DFT results

Calculations on the (001) surface plane of orthorhombic MgScNi (space group Cmcm) (film thickness 9.4 Å) with HSEsol yield a density of states within about 0.2 eV of the Fermi level of 0.610 states/eV per atom.
Calculations on the (10-11) surface plane of rhombohedral PdNi2Sn4 (space group R-3m) (film thickness 10.6 Å) with HISS yield a density of states within about 0.2 eV of the Fermi level of 0.330 states/eV per atom.
Calculations on orthorhombic Mn3FeC4 (space group Pmm2) with r2SCAN+rVV10 yield an energy of formation of 0.27 eV/atom.
Calculations on Y substituting for Pt in Pt3In2 (space group P63/mmc) (1 in 24) with r²SCAN yield a mean distance from the doped site to its 11 nearest neighbours of 3.054 Å and a change in volume per atom of 2.793 %.
With HSE12, we obtain for the (11-20) surface of Sc2AsTe (space group P63/mmc) (3.9 Å film) a work function of 4.01 eV.
With r²SCAN, we obtain for the (001) surface plane of orthorhombic YPdGa (space group Pnma) (film thickness 11.3 Å) a mean distance to the nearest neighbour of 2.655 Å, a distance between the film's outermost nuclei of 10.07 Å and a shortest distance between two atoms of 2.522 Å.
Calculations on monoclinic Ge5Si (space group P21) with GAM yield a hole mass (harmonic mean over directions) of 0.292 m_e.
With PET-OMat-S (machine-learned potential), we obtain for tetragonal CaMn4Ge6 (space group I-42m) a volume of 16.4 Å³/atom.
Calculations on monoclinic PdNb2Se6 (space group C2/m) with r2SCAN+rVV10 yield a mean distance from Se to its 3 nearest neighbours of 2.597 Å.
Calculations on Co substituting for Cu in Ni2CuIn2 (space group P-3m1) (1 in 6) with r²SCAN yield a density of states within about 0.4 eV of the Fermi level of 0.562 states/eV per atom, a spin polarisation near the Fermi level of -8.07 % and a largest spin moment on one atom of 2.076 μB.
With PBEsol, we obtain for the (110) surface plane of orthorhombic BaYAgSe3 (space group Cmcm) (film thickness 8.1 Å) an electron affinity of 3.03 eV.
With HSE06, we obtain for Bi(Sn) (next to 3 Cu and 3 Ni) in trigonal Ni2AuCuSn4 (space group P-3m1) (1 of 16 replaced) a density of states within about 0.4 eV of the Fermi level of 0.320 states/eV per atom.
Calculations on Ti6VMoC6N2 (space group Pm) with HSE06 yield a density of states within about 0.4 eV of the Fermi level of 0.271 states/eV per atom.
Calculations on tetragonal SnSi3O8 (space group P-4m2) with r²SCAN yield a volume of 19.4 Å³/atom.
Calculations on a neutral Se vacancy (site 4 of 4) in NbWMo2Se8 (space group Imm2) (24-atom cell) with optB88-vdW (remark: doubtful: the cells may differ in a second way, such as a distortion that only some of them made, so their differences needn't come from the stated change) yield a density of states within about 0.4 eV of the Fermi level of 0.190 states/eV per atom.
Calculations on a sheet of HfSe3 (space group P21/m) (1 layer) with LDA yield a theoretical band gap of 0.41 eV. As measured, bulk HfSe3 (P21/m) has a band gap of 1.02 eV.
Calculations on HfTiInN (space group P-3m1) with r²SCAN yield an energy of formation of -1.16 eV/atom.
With r²SCAN, we obtain for W(Mo) (next to 3 Mo, 1 Ti and 12 V) in trigonal TiV8Mo3 (space group P3m1) (1 of 9 replaced) a substitution energy of -0.14 eV.
With rVV10, we obtain for a sheet of HfZrS2Se2 (space group C2/m) (3 layers) a theoretical smallest direct gap of 0.748 eV.
With HSE06, we obtain for a (101)-oriented film of Ta3B2 (around 9 angstroms thick, outermost tantalum swapped out for niobium) a density of states within about 0.2 eV of the Fermi level of 0.321 states/eV per atom.
Calculations on tetragonal NpOI (space group P4/nmm) with TM yield a largest spin moment on one atom of 3.906 μB.
Calculations on LiO2 (space group Pbca) with r²SCAN yield an energy of formation of -0.98 eV/atom.
With EV93, we obtain for HgTl2SnI4 (space group C2/m) a theoretical widest gap near the Fermi level of 1.940 eV and a theoretical gap between filled and empty levels of 1.940 eV.
With HISS, we obtain for the (110) surface plane of tetragonal TiTaIr2 (space group P4/mmm) (film thickness 4.1 Å) (remark: doubtful: it includes the strain energy of another functional's geometry) a surface energy of 3.06 J/m2.